Computed values

## Sn2CO2 (I-4m2)
MACE-MPA-0+D3(BJ) (machine-learned potential) results
remark: doubtful: the cell is unstable against strain in DFT
bulk modulus: 85 GPa

## Ti5VO10 (Amm2), +3% biaxial strain in the (001) plane
PBEsol results
atomic volume: 11 Å³/atom

## B3 MgO
rSCAN results
calculated min. direct gap: 4.347 eV
experimental value: MgO (Fm-3m): band gap = 7.77 eV (reflectance)

## GaVCGe (P3m1), at 1.5 gigapascals
PBEsol results
net spin moment: 0.2 μB per atom

## diamond cubic Si (Fd-3m)
PBEsol results
bulk modulus: 94 GPa
experimental value: bulk modulus = 98 GPa (cubic diamond, 298 K)

## Al2AsSb (P-4m2), -2% uniaxial strain along [100]
PBEsol results
atomic volume: 26 Å³/atom

## ScIn3O6 (R32), R32 order with 38% unlike pairs
WC results
remark: doubtful: it includes the strain energy of another functional's geometry
configurational energy (R3 ordering taken as zero): -0.631 meV per atom

## Mo2Se3Te (P-6m2), 15% unlike-species pairs, P3m1 ordering
SevenNet-0+D3(BJ) (machine-learned potential) results
formation energy from the elements: -0.6 eV per atom

## Ba3TiSn2O9 (P-3m1)
SevenNet-l3i5 (machine-learned potential) results
bulk modulus: 147 GPa

## Ba2ZrSnO6 (P4/mmm), ε_biax = +2.4% in the (001) plane
PBEsol results
lowest Γ-point phonon frequency excluding acoustic modes (imaginary reported as negative): 71.77 cm^-1
⟨ε_∞⟩: 4.812
n_avg (long-wavelength limit, mean over directions): 2.194
Δn (n_e − n_o): 0.007

## Co (Fmmm)
PBE results
remark: not the ground state
calculated VBM–CBM gap: 0.0 eV
experimental value: Co (P63/mmc): band gap = 0 eV (a metal, no gap)

## RbCoP3O9 (P-6c2)
PBE+U results
max. atomic spin moment m_s: 2.790 Bohr magnetons

## HfVTe4, 2D sheet
PBEsol results
electron work function: 4.8 eV

## FeNiP2Br2 (Pm), ε_biax = -1.2% in the (001) plane
PBEsol results
atomic volume: 16 Å³/atom

## GaAl (R-3m), ε_biax = -1% in the (0001) plane
LDA+SOC results
electronic density of states near the Fermi level (within about 0.2 eV): 0.406 states/eV per atom
average Fermi velocity: 13.77 10⁵ m/s

## InBN2 (P-4m2)
PBE0 results
calculated min. direct gap: 2.574 eV

## WMo (Ama2), -1.2% uniaxial strain parallel to [010]
r2SCAN results
energy difference ΔE with respect to the unstrained lattice: 2.110 meV per atom
longitudinal stress in uniaxial tension (+) or compression (−): -3.411 GPa

## Pb3S2Te (I4/mmm), -0.5% uniaxial strain parallel to [001]
HSEsol results
calculated min. direct gap: 0.322 eV

## AuCuSn2 (P3m1)
PBEsol results
formation energy from the elements: -0.2 eV per atom

## TaNb (Cmmm)
PBEsol results
lattice parameter a: 3.272 Å
unit cell dimension b: 4.649 Å
unit-cell parameter c: 4.633 Å
ρ: 12.91 g/cc
average nearest-neighbor distance: 2.836 Å

## HfTiN2 (P4/mmm)
PBEsol results
electronic density of states near the Fermi level (within about 0.2 eV): 0.392 states/eV per atom
average Fermi velocity: 7.689 10⁵ m/s

## GaAl2PAs2 (I-4m2), ε_biax = +1% in the (001) plane
PBE results
remark: doubtful
static ε_r: 13

## FeSeS (Pmn21)
PBE results
remark: without LO-TO splitting
ω_max(Γ): 396 cm^-1

## Sn3Si7 (R3m), ε_biax = -1.6% in the (0001) plane
r²SCAN+rVV10 results
energy difference ΔE with respect to the unstrained lattice: 6.837 meV per atom
average in-plane stress (tensile positive): -2.912 GPa

## PbSn4SeTe4 (I4/mmm), +1% biaxial strain in the (001) plane
MACE-MPA-0 (machine-learned potential) results
atomic volume: 33 Å³/atom

## AgIn (Pm-3m)
MACE-MPA-0 (machine-learned potential) results
stiffness matrix element C11: 44.81 GPa
stiffness matrix element C12: 50.60 GPa
stiffness matrix element C44: 8.54 GPa

## Bi2S3, 2D sheet
PBE results
average nearest-neighbor distance: 2.796 Å
height difference Δz between the highest and lowest atoms: 6.640 Å
lattice parameter a: 4.049 Å
mean distance between the S site and its first-shell neighbors: 2.873 Å

## Pb7SnS4Se4 (Cmmm), ε_biax = -1.5% in the (100) plane
PBEsol results
first-shell Pb bond distance (max.): 3.014 Å
ε_zz (z normal to the (100) plane): 1.115 %

## VFe (Pm-3m)
LDA results
atomic volume: 11 Å³/atom
experimental value: volume = 12.32 Å³/atom (diffraction)

## gamma-P3N5
PBE0@PBE results
calculated min. direct gap: 5.522 eV

## rutile MoO2
PBEsol results
remark: doubtful
average distance from the Mo site to its 6 nearest neighbors: 2.016 Å

## Ag2Cu3InSn2 (Pm), -1% uniaxial strain parallel to [010]
PBEsol results
electronic density of states near the Fermi level (within about 0.2 eV): 0.295 states/eV per atom